chromium iron antimonide (CrFeSb2) in P-3m1 / r2SCAN / magnetization M: 1.1 μ_B/atom
Cd2SSe in P-4m2, +1.5% biaxial strain in the (110) plane / PBE / strain component in the direction normal to (110): -2.119 %
tantalum molybdenum sulfide (TaMoS4) in P-6m2 / PW91 / density of states within about 0.2 eV of the Fermi energy: 0.387 states/eV per atom
yttrium scandium nitride (YSc7N8) in P2/m, under biaxial strain of -4.5% in the (001) plane, other dimensions fixed / revPBE / strain energy E_s: 78.26 meV/atom / direction-averaged in-plane stress σ_ip (positive for tension): -25.38 GPa
hexagonal Li3P, (11-20) biaxial strain, ε = -0.5% / PBEsol / volume: 14 A^3/atom [expt.: unstrained Li3P (P63/mmc): volume = 14.63 Å³/atom (167 K, diffraction)]
manganese nickel gold antimonide (Mn2NiAuSb2) in R3m, (0001) biaxial strain, ε = -0.5% / PET-OMat-S (machine-learned potential) / volume: 20 A^3/atom
Cd3BeS3Se in P3m1 / PET-MAD-S 1.6 (machine-learned potential) / lowest Γ-point phonon frequency excluding acoustic modes (imaginary reported as negative): 31.10 cm^-1
PdAuSn8 in C222 / PBEsol / maximum first-shell Sn–neighbour separation r_max: 3.033 Å
yttrium indium nitride (YInN2) in Pm / PET-OMat-S (machine-learned potential) / volume: 14 A^3/atom
Sn2S3Se in P3m1 / rev-vdW-DF2 / effective mass of electrons: 0.34 m₀
WSTe, two-dimensional structure / rSCAN (remark: doubtful) / conduction band minimum below the vacuum level: 4.0 eV
Ga3As2N, sheet / PBEsol (remark: doubtful: the gap is so narrow that the bands may be inverted) / effective mass of electrons: 0.09 m₀
BiScSe2Te in R3m / PBE / calculated smallest direct gap: 1.498 eV
magnesium titanium oxide (MgTiO3) in Pm-3m / r2SCAN / calculated smallest direct gap: 3.035 eV [expt.: MgTiO3 (R-3): band gap = 3.7 eV (298 K)]
gallium telluride (GaTe), two-dimensional structure, biaxial in-plane strain ε = +1% / PET-OMat-S (machine-learned potential) / strain energy E_s: 1.275 meV/atom / mean normal membrane stress (tension positive): 0.483 N/m
strontium titanium tin oxide (Sr2TiSnO6) in Pmm2 / PBEsol / volume: 13 A^3/atom
ZrV3C4 in R-3m, on the lattice of ZrNb3C4 / PBE / mean distance to the closest neighbouring atom: 2.249 Å / average V-site bond length (6 nearest neighbors): 2.230 Å
MgAlCH in P4/mmm / RPBE / volume: 10 A^3/atom
Zn3In in I4/mmm / r2SCAN / density of states within about 0.2 eV of the Fermi energy: 0.283 states/eV per atom / average Fermi velocity: 15.97 10⁵ m/s
magnesium zinc oxide (MgZn6O7) in Cm / PBE / hole effective mass (harmonic mean over directions): 0.518 m₀
Ru2GeSi in P2_1, +0.8% strain applied along the [010] axis / HSE06@PBE (remark: doubtful: the step to a band edge, which was taken from another method's bands, may not hold here) / calculated band gap: 0.2 eV [expt.: unstrained RuSi0.5Ge0.5 (alloy, P213): band gap = 0.2 eV (electrical transport)]
TaVO5 in Pm, at 1.5 GPa / PBEsol / maximum first-shell O–neighbour separation r_max: 2.123 Å / volume change: -1.657 %
magnesium tin oxide (MgSn5O6) in Cm, pressure: 10 GPa / r2SCAN+D3(BJ) / maximum first-shell O–neighbour separation r_max: 2.184 Å / volume change: -14.94 %
alpha-Fe, +1.5% strain applied along the [110] axis / LDA / magnetization M: 2.0 μ_B/atom [expt.: unstrained Fe (Im-3m): saturation moment per atom = 2.22 μB (magnetization)]